First-principles data

At the rigid-ion Morse (force field) level, zinc metasilicate (space group #62) shows a volume of 8.6 Å³ per atom. In experiments on ZnSiO3 (C2/c), the volume is 11.05 Å³/atom (diffraction).
At the r2SCAN level, Pb3ZnS4 (space group #221) shows a volume of 24.4 Å³ per atom.
According to PBEsol, Ga2AlZn2AuY3 (space group #38) has a volume of 19.5 Å³ per atom.
According to MACE-MPA-0+D3(BJ) (machine-learned potential), ordered In0.8Ga0.2As (space group #8) has a volume of 27.6 Å³ per atom.
According to vdW-DF3-opt2, Al3PtW2 (space group #166) has a volume of 14.7 Å³ per atom.
According to rVV10, silver tetrachloroaurate (space group #15) has a volume of 24.5 Å³ per atom. In experiments on it, the volume is 24.88 Å³/atom (diffraction).
According to PET-OMat-S (machine-learned potential), IrNi6Ag5 (space group Immm) has a volume of 13.9 Å³ per atom.
According to HSE06, AuK2I5 (space group #12) has a volume of 44.8 Å³ per atom.